Computed values

As measured, KFeO2 (Pbca) has a volume of 15.55 Å³/atom (diffraction). Calculations on KFeO2 [Pbca] with vdW-DF2 yield a volume of 16.4 A^3/atom.

As measured, RbPSe6 (Pca21) has a volume of 28.92 Å³/atom (293 K, diffraction). With revPBE+D3, we obtain for RbPSe6 [Pca2_1] a volume of 27.2 A^3/atom.

Experimentally, Ni2MnSn (Fm-3m) has a volume of 13.91 Å³/atom (diffraction). Calculations on Heusler Ni2MnSn [Fm-3m] with revPBE+D3 (remark: D3 may have made this false) yield a volume of 13.3 A^3/atom.

Calculations on chalcopyrite-type ZnSiP2 with AM05 yield a volume of 18.8 A^3/atom.

Measurements on MgTiO3 (R-3) find a volume of 10.26 Å³/atom (diffraction). Calculations on ilmenite-type MgTiO3 with PBE+D3 yield a volume of 10.3 A^3/atom.

Calculations on Ti2AlC MAX phase [P63/mmc] with HSE06+D3 yield a volume of 13.1 A^3/atom.

Experimentally, CuGeO3 (Pmma) has a volume of 11.98 Å³/atom (diffraction). Calculations on orthorhombic CuGeO3 [Pmma] with r2SCAN+D3 yield a volume of 11.8 A^3/atom.

When ZnMn2O4 (I41/amd) is measured, the volume is 10.80 Å³/atom (diffraction). With HSE06+D3, we obtain for ZnMn2O4 [I41/amd] a volume of 10.6 A^3/atom.

Experiment gives ThOTe (P4/nmm) a volume of 21.47 Å³/atom (diffraction). Calculations on ThOTe [P4/nmm] with BEEF-vdW (remark: it relaxed far from the starting structure) yield a volume of 24.6 A^3/atom.

Experimentally, CsNO3 (P31) has a volume of 18.00 Å³/atom (diffraction). Calculations on trigonal CsNO3 with LAK yield a volume of 17.1 A^3/atom.

In the lab, Ba3InS4Cl (I4/mcm) shows a volume of 27.93 Å³/atom (296 K, diffraction). With SCAN, we obtain for Ba3InS4Cl [I4/mcm] a volume of 28.3 A^3/atom.

Measurements on EuF3 (Pnma) find a volume of 12.74 Å³/atom (diffraction). Calculations on EuF3 [Pnma] with BLYP yield a volume of 14.4 A^3/atom.